crystal	space group	case	theory	remark	bulk resistivity at room temperature [μΩ-cm]	measured
Au1 Sn1	P21/m	-	r2SCAN	-	13	Au1 Sn1 (P63/mmc): resistivity 11.1 μΩ cm (298 K)
N1 Y2	R-3m	-	PBEsol	-	39	-
Ca1 Ni1 Pd1	Imma	-	PBEsol	-	21	-
Al2 C4 Ti5 V1	P-3m1	-	PBEsol	-	21	-
Al3 Pt1 Sr1	I4mm	-	PBEsol	-	15	-
La3 S2 Se1	P-3m1	-	r2SCAN	-	25	-
Lu2 Se1 Sn1	R-3m	-	PBEsol	-	53	-
Ti2IrSi2	Immm	-	PBEsol	-	46	-
Ag1 Ca2 Y1	P4mm	lattice fixed to that of Ca2MgY	PBEsol	-	53	-
In3 Ir2 Sc3	P-62m	lattice fixed to that of Ti3Ir2In3	r2SCAN	-	22	-
Ni1 Si2 Sr1	R3m	-	r2SCAN	-	24	-
K1 Ni2 Se2	I4/mmm	under 4 GPa pressure	PBEsol	-	81	K1 Ni2 Se2 (I4/mmm) at ambient pressure: resistivity 350 μΩ cm (polycrystal, 295 K)
Al3 Ga2 Mg3 Zn1	P-62m	-	PBEsol	-	11	-
Ba1 Pd1 Si2 Sn1	I4mm	lattice fixed to that of BaPdGeSi2	PBEsol	-	17	-
Sc3ZnO	P63/m	-	PBEsol	doubtful	151	-
Al2 Ir2 Ni1 Zn1 Zr3	Amm2	-	r2SCAN	-	46	-
Al1 Ru2 Si1 Y1	I4mm	-	r2SCAN	doubtful	35	-
Pt3 Rh1	Pmmm	-	PBEsol	-	10	-
Al1 Cu2 In1 Ni2 Ti2	P-4m2	lattice fixed to that of Ti2Pt2Cu2InAl	r2SCAN	-	54	-
Zr2AuAg	Cmmm	-	PBEsol	-	19	-
ZrMo3CN	Imm2	-	PBEsol	-	39	-
Au1 Cu1 Rh1 Y1	Pmmm	-	r2SCAN	-	8	-
Si2 Ta2 W1	P4/mbm	-	PBEsol	-	42	-
Li5Cu3	P4/mmm	-	r2SCAN	-	9	-
Ir2 Ta1 Zr5	P-4m2	lattice fixed to that of Ti5TaIr2	r2SCAN	-	37	-
Ca1 Cu2 Si1	P63/mmc	-	PBEsol	-	12	-
Cd2 Zn1	Fm-3m	-	r2SCAN	-	6	-
Ru1 V1	P4/nmm	-	PBEsol	-	29	-
Pd5 Zn1	P-62m	-	r2SCAN	-	25	-
Rh3 Sn1	P63/mmc	lattice fixed to that of Ni3Sn	r2SCAN	-	15	-
Ge1 Ni3 Zn3	R-3m	-	PBEsol	-	17	-
Ge1 Zr1	Fm-3m	-	PBEsol	-	31	Ge1 Zr1 (Pnma): resistivity 61.8 μΩ cm (298 K)